{"compound": "PF5", "space_group": "P6_3/mmc", "system": "at 1.5 GPa", "method": "r2SCAN+D3(BJ)", "remark": "doubtful: two programs disagree under rVV10", "volume [Å³/atom]": 11.8}
{"compound": "NiSiGe", "space_group": "Pmn2_1", "system": "on the lattice of PtSiGe", "method": "LDA", "density of states within about 0.2 eV of the Fermi level [states/eV per atom]": 0.466}
{"compound": "GdScO2", "space_group": "R-3m", "method": "SCAN+rVV10", "largest spin moment on one atom [μB]": 6.838}
{"compound": "InBiO4", "space_group": "P2/c", "method": "r²SCAN", "remark": "without LO-TO splitting", "top optical phonon [cm-1]": 666}
{"compound": "CsVSSe2", "space_group": "P-1", "method": "PBEsol", "density of states within about 0.4 eV of the Fermi level [states/eV per atom]": 0.340, "spin polarisation near the Fermi level [%]": -14.14, "shear modulus (Hill average) [GPa]": 9.14, "Young's modulus (Hill average) [GPa]": 23.39, "largest spin moment on one atom [μB]": 0.429, "Poisson's ratio (Hill average)": 0.280}
{"compound": "Al3Ga3P4As2", "space_group": "P3m1", "method": "PBEsol", "calculated band gap [eV]": 1.07}
{"compound": "rhombohedral WS2", "method": "r2SCAN+rVV10", "volume [Å³/atom]": 18.1, "measured": "volume 17.74 Å³/atom (diffraction)"}
{"compound": "ZnBiI", "space_group": "Cmcm", "system": "+1.6% uniaxial strain along [001], other dimensions held", "method": "PBEsol0", "remark": "doubtful", "calculated smallest direct gap [eV]": 0.953}
{"compound": "Sc2PdCu", "space_group": "P4/mmm", "system": "on the lattice of Sc2PdAg", "method": "HSE06", "density of states within about 0.2 eV of the Fermi level [states/eV per atom]": 0.623, "mean Fermi velocity [10⁵ m/s]": 5.629}
{"compound": "CoCu4In", "space_group": "F-43m", "method": "PBEsol", "remark": "not the ground state", "calculated band gap [eV]": 0.00}
{"compound": "AgCuAl2Te4", "space_group": "I-42m", "method": "HSE06", "volume [Å³/atom]": 29.1}
{"compound": "SbGa3N3As", "space_group": "Cm", "method": "r²SCAN", "volume [Å³/atom]": 15.1}
{"compound": "Ti2Ga", "space_group": "P6_3/mmc", "method": "PET-OMAD-S (machine-learned potential)", "bulk modulus [GPa]": 124}
{"compound": "FrLiHgTeSe", "space_group": "C222_1", "method": "r2SCAN+SOC", "volume [Å³/atom]": 32.4}
{"compound": "Co3PtMn4", "space_group": "Im-3m", "method": "HISS", "remark": "doubtful", "volume [Å³/atom]": 14.8}
{"compound": "LiHfPdAl", "space_group": "F-43m", "method": "PBEsol+DMFT", "largest lasting moment of a d shell in the paramagnet [μB]": 0.016, "largest instantaneous moment of a d shell [μB]": 0.835}
{"compound": "CrNbWN3", "space_group": "P3m1", "method": "optB88-vdW", "remark": "not the ground state; doubtful", "volume [Å³/atom]": 9.9}
{"compound": "CdGa4As4Te", "space_group": "R3m", "method": "r²SCAN", "volume [Å³/atom]": 24.8}
{"compound": "Nb2AuC", "space_group": "P6_3/mmc", "method": "HSE06", "calculated band gap [eV]": 0.00}
{"compound": "SbTe2", "space_group": "C2/m", "method": "BEEF-vdW", "volume [Å³/atom]": 34.4}
{"compound": "CaY2Zn2Au", "space_group": "I4mm", "method": "r²SCAN", "lowest optical phonon at the zone centre (negative if imaginary) [cm⁻¹]": 30.42}
{"compound": "Sr3ZnN2O", "space_group": "P4/mmm", "method": "HSE06", "calculated smallest direct gap [eV]": 1.887}
{"compound": "CsTlIn2Cl4", "space_group": "P2/m", "method": "TASK", "mean electron mass [m_e]": 0.52}
{"compound": "Co5Ni", "space_group": "P4/mmm", "method": "MEAM (force field)", "shear modulus (Hill average) [GPa]": 87.96, "Young's modulus (Hill average) [GPa]": 229.8, "elastic constant C11 [GPa]": 329.9, "elastic constant C12 [GPa]": 106.8, "elastic constant C13 [GPa]": 156.2, "elastic constant C33 [GPa]": 281.2}
{"compound": "HfIr2Ga", "space_group": "I4/mmm", "system": "-0.8% biaxial strain in the (001) plane", "method": "r²SCAN", "density of states within about 0.2 eV of the Fermi level [states/eV per atom]": 0.218, "mean Fermi velocity [10⁵ m/s]": 9.201, "energy relative to the unstrained cell [meV/atom]": 2.200, "mean in-plane stress, positive in tension [GPa]": -2.768}
{"compound": "BaSc2As2", "space_group": "I4/mmm", "method": "OFR2", "volume [Å³/atom]": 26.2}
{"compound": "Zr6Si2P", "space_group": "P-62m", "system": "on the lattice of Zr6Al2P", "method": "LDA", "density of states within about 0.2 eV of the Fermi level [states/eV per atom]": 0.457}
{"compound": "Sc3InN4", "space_group": "I4/mmm", "method": "r²SCAN", "volume [Å³/atom]": 11.8}
{"compound": "BaGa", "space_group": "R-3m", "system": "-3% uniaxial strain along [11-20]", "method": "PBEsol", "volume [Å³/atom]": 36.6}
{"compound": "ZrHf3C4", "space_group": "Cmmm", "method": "HSE03", "volume [Å³/atom]": 12.6}
{"compound": "HfTe2", "space_group": "C2/m", "method": "rVV10", "calculated band gap [eV]": 0.00}
{"compound": "MgSc2Sn", "space_group": "P4/mmm", "method": "HSE06", "calculated band gap [eV]": 0.00}